Computed values

At the GLLB-SC level, HfPtS2Se2 (Pm) (remark: doubtful) shows an effective mass of electrons of 0.42 m₀.
At the PBE level, antimony on the tellurium site (Sb_Te) (next to 3 Cd and 1 Zn) in CdZnSeTe (P3m1) (25% Sb-doped) (remark: doubtful) shows a net spin magnetisation per cell of 0.169 Bohr magnetons and a maximum spin magnetic moment on a single atom of 0.061 Bohr magnetons.
According to r2SCAN, phosphorus on the arsenic site (P_As) in BiRu2AsO6 (R3) (sublattice concentration 1/4) has a computed maximum gap around the Fermi energy of 0.977 eV and a computed energy gap between occupied and unoccupied states of 0.000 eV.
At the PBEsol level, Se substituting for S (site 1 of 2) in InGaS3 (R32) (1 in 18) (remark: doubtful) shows a computed maximum gap around the Fermi energy of 0.380 eV and a computed energy gap between occupied and unoccupied states of 0.380 eV. Measurements on undoped InGaS3 (P61) find a band gap of 2.73 eV (imaging spectroscopic ellipsometry).
At the HSE06@PBE level, the (001) surface of α-cristobalite SiO2 (P41212) (8.7 Å film) shows a computed electronic band gap of 5.5 eV. As measured, bulk SiO2 (phase not stated) has a band gap of 9.0 eV (indirect).
At the PBEsol level, MnP-type NiSi (Pnma) shows a length of lattice vector a of 5.132 angstrom, a cell parameter along the b axis of 3.326 angstrom, a unit-cell parameter c of 5.537 angstrom, a density ρ of 6.098 g cm⁻³, a nearest-neighbor distance averaged over all atoms of 2.265 angstrom and a minimum interatomic distance of 2.265 angstrom. Experiment gives it a = 5.182, b = 3.334, c = 5.619 Å (powder X-ray diffraction, on the paper's own axes) and a density of 5.86 g/cm³ (B31 (MnP type)).
At the rev-vdW-DF2 level, a neutral missing gallium atom (v_Ga) (site 2 of 2) in Sc3Ga2AlN6 (Cm) (36-atom supercell) (remark: doubtful) shows a net spin magnetisation per cell of 1.019 Bohr magnetons.
According to PET-MAD-S 1.6 (machine-learned potential), CdIn (010) (Cmmm) (18.9 Å thin film) has a surface energy γ of 0.5 J/m².